PBE predicts that a 2D sheet of titanium sulfide TiS₂ (remark: doubtful: so small a gap may close between the k-points) has a computed band gap of 0.06 eV.
PBEsol predicts that Sn₃Ge₃N₈ (P-6) has a computed band gap of 0.75 eV.
When WMoS2Se2 (alloy, P63/mmc) is measured, the optical gap is 1.74 eV (nanostructure, UV-Vis absorbance). optB88-vdW gives WMoS2Se2 (P3m1) (+1.5% biaxial strain in the (0001) plane) a computed band gap of 0.69 eV.
LDA gives the tungsten molybdenum nitride WMo₃N₄ (P-6m2) (under uniaxial strain of -4.5% in the [0001] direction, other dimensions fixed) a computed band gap of 0.00 eV.